Formula & Space group & Case & Functional & Remark & Result & measured \\
\hline
intermetallic MgZr$_{4}$Cu & P4/mmm, #123 & neutral vacancy on the Cu sublattice, 24-atom cell, μ$_{i}$ = μ$_{i}$(pure element) & r2SCAN+SOC & - & formation enthalpy 1.05 eV & - \\
Pb$_{2}$SO$_{4}$F$_{2}$(001) slab & C2/c, #15 & 12.3 Å thick & LDA & - & electron affinity (EA) 2.18 eV & - \\
Ba$_{2}$FeTaO$_{6}$ (barium iron tantalum oxide) & P4/mmm, #123 & neutral O interstitial, cell size N$_{atoms}$ = 30 & PBEsol+DMFT & not the ground state & max. long-lived d moment (PM state) 4.681 Bohr magnetons; maximum equal-time d-shell moment 4.710 Bohr magnetons & - \\
intermetallic IrRh$_{3}$(111) slab & Pm-3m, #221 & 6.6 Å thick & HSE12s & - & theoretical E$_{gap}$ 0.00 eV & - \\
intermetallic PtIn$_{5}$(110) slab & I4/mcm, #140 & 10.5 Å thick & r2SCAN & - & mean nearest-neighbor separation 2.826 Å; z$_{max}$ − z$_{min}$ of the slab's atomic positions 9.331 Å; shortest interatomic distance 2.747 Å & - \\
Ba$_{3}$Na$_{3}$AsSb$_{2}$(10-10) slab & P-62m, #189 & 21.6 Å thick & revTPSS & - & electron affinity (EA) 2.12 eV & - \\
MgSc$_{3}$N (magnesium scandium nitride) & P1, #1 & S at the N position (site 2 of 2), 1/6 substitution & MACE-MPA-0 (machine-learned potential) & - & substitutional energy 0.69 eV & - \\
Ta$_{2}$SnO$_{6}$ (tantalum tin oxide) & C2/m, #12 & (110) surface, 7.1 Å thick & r2SCAN+rVV10 & - & electron affinity (EA) 2.85 eV & - \\
WMo3C2 & P2 & neutral Mo interstitial, 24-atom cell, from the pure elements & PBEsol & - & formation enthalpy 6.29 eV & - \\
ordered In$_{0.75}$Ga$_{0.25}$Te$_{0.125}$Se$_{0.875}$ & Cm, #8 & - & r2SCAN+D3(BJ) & - & volume 29.2 Å^3/atom & - \\
ordered In$_{0.875}$Ga$_{0.125}$P$_{0.5}$As$_{0.5}$ & R3m, #160 & neutral P interstitial, cell size N$_{atoms}$ = 48 & HSE06 & doubtful & theoretical widest gap in the density of states around E$_{F}$ 0.291 eV & - \\
Y$_{5}$CS$_{5}$ & P-1, #2 & neutral C interstitial, 33-atom cell, μ$_{i}$ = μ$_{i}$(pure element) & PBEsol & - & formation enthalpy -0.04 eV & - \\
AlIn$_{5}$As$_{3}$Sb$_{3}$ & Amm2, #38 & neutral Al-on-Sb antisite (6-fold site), 24-atom cell, μ$_{i}$ = μ$_{i}$(pure element) & PET-OMat-S (machine-learned potential) & - & formation enthalpy 0.65 eV & - \\
CsHSe(11-20) slab & R3m, #160 & 16.8 Å thick & r2SCAN & - & electron affinity (EA) 1.43 eV & - \\
LaY2In9 & P4/mmm & Pb substituting for In (site 3 of 4), 1 in 18 & optPBE-vdW & - & DOS near E$_{F}$ (about ±0.4 eV) 0.480 states/eV per atom & - \\
intermetallic RuRh$_{2}$Co(11-20) slab & R-3m, #166 & 6.6 Å thick & PBEsol & - & DOS near E$_{F}$ (about ±0.2 eV) 1.448 states/eV per atom; spin polarization near E$_{F}$ -10.56 %; largest local spin magnetic moment μ$_{spin}$ 1.898 Bohr magnetons & - \\
intermetallic Ni$_{2}$Cu$_{4}$Al & R3m, #160 & Cd at the Cu position (site 2 of 4), 25% Cd-doped & PBEsol & - & cell parameter a 2.666 Å; unit cell dimension c 43.38 Å; mean dopant-site bond length (CN = 12) 2.742 Å; per-atom volume change ΔV/V$_{0}$ 11.01 % & - \\
Li$_{2}$PdBr$_{6}$ (lithium palladium bromide) & P-31m, #162 & - & rVV10 & doubtful & hole effective mass m$_{h}$* harmonically averaged over directions 2.218 m₀ & - \\
MgLaIrSi$_{2}$ (magnesium lanthanum iridium silicide) & I-4m2, #119 & (100) surface, 8.2 Å thick & N12 & - & workfunction 3.38 eV & - \\
intermetallic Fe$_{2}$PtNi(100) slab & I4/mmm, #139 & 7.3 Å thick & HSE06 & - & workfunction 4.43 eV & - \\
AsP & P3m1, #156 & atomically thin sheet, 2L & HISS & - & theoretical min. direct gap 2.546 eV & bulk AsP (alloy, Cmce): band gap 0.23 eV (FTIR absorption) \\
ordered Sn$_{0.25}$Ge$_{0.25}$Si$_{0.5}$O$_{2}$ & P2, #3 & Fe at the Sn position, 1/4 substitution & r2SCAN+rVV10 & doubtful & theoretical widest gap in the density of states around E$_{F}$ 1.268 eV & - \\
intermetallic MgPd$_{2}$(100) slab & Pnma, #62 & 10.9 Å thick & r2SCAN & - & workfunction 4.32 eV & - \\
Fr2NaFeCl6 & Fm-3m & Ti substituting for Fe, 1 in 4 & r2SCAN & doubtful: the run may have ended in a false, metastable or unconverged electronic or spin state & substitutional energy -3.48 eV & - \\